Computed values

- AgPd(IO3)3 in P-1: HSEsol unit-cell edge length a 7.441 Å, b-axis lattice constant 8.040 Å, cell parameter along the c axis 8.248 Å, angle between the b and c axes 63.66 deg, angle between the a and c axes 77.73 deg, interaxial angle gamma 82.91 deg
- Cr in Im3̄m: r2SCANh unit-cell edge length a 3.023 Å [measured: a = 2.885 Å (293 K, X-ray diffraction)]
- Cd2SnO4 in Pbam: PBEsol unit-cell edge length a 5.569 Å, b-axis lattice constant 9.927 Å [measured: a = 5.546, b = 9.888, c = 3.193 Å (diffraction, on the paper's own axes)]
- Cr₅Ge₃ in I4/mcm: rVV10 unit-cell edge length a 9.378 Å, cell parameter along the c axis 4.750 Å [measured: a = 9.41, c = 4.783 Å (D8_m (W5Si3 type))]